DFT (r2SCAN) gives Al₂Zr₅N₇ [P3m1] a net magnetization of 0.00 μB per atom.
hybrid DFT (HSE06) predicts that half-Heusler TiNiSi has a minimum vertical separation between the two lowest conduction bands near the CBM (HSE06, up to 5 eV) of 0.93 eV.
In experiments on RbTaO3 (C2/m), the volume is 16.53 Å³/atom (diffraction). DFT (r2SCAN) predicts that RbTaO₃ (rubidium tantalate) [Fd3̄m] has an average volume per atom of 15.3 Å3/atom.
phonons at Γ and the response to a field (r²SCAN) gives AgIn(SeO4)2 [C2/m] a total (electronic + ionic) dielectric constant passed to AMSET of 8.4 and an effective polar-optical-phonon (POP) energy of 34 meV.
DFT (r2SCAN) gives RbNbO₃ (rubidium niobate) [Cc] a r2SCAN-calculated ε_inf of 4.39.
HSEsol predicts that Ta₂O₃Cl₃ [Amm2] has a net magnetization of 0.00 μB per atom.
r²SCAN+rVV10 predicts that IrCuSb [P6₃/mmc] has a density of 13.34 g/cm³, a ΔE vs. competing phases of 513 meV/atom, a cohesive energy of the solid of 4.50 eV atom⁻¹ and an electronic DOS g(EF) of 0.55 per eV per atom.
TASK predicts that InWO4 [Pnma] has a theoretical offset of the lowest direct gap above the band gap from the TASK meta-GGA of 0.03 eV.
HSE06+D3 gives Cu₂MnTe₂ [R3̄m] a net magnetization of 0.00 μB per atom.
PBEsol, Reuss's bound at 300 K predicts that ScSbO₄ [Cmmm] has a Reuss-averaged bulk modulus at 300 K (PBEsol) of 170.7 GPa.
DFT (r2SCAN) predicts that MnCu₃ [P6₃/mmc] has a bulk modulus B0 of 136 GPa.
DFT (r2SCAN) gives Zr₂Ta₂O₉ [P2/m] a density of 6.24 g/cm³, a ΔE vs. competing phases of 30 meV/atom and a cohesive energy of the solid of 7.43 eV atom⁻¹.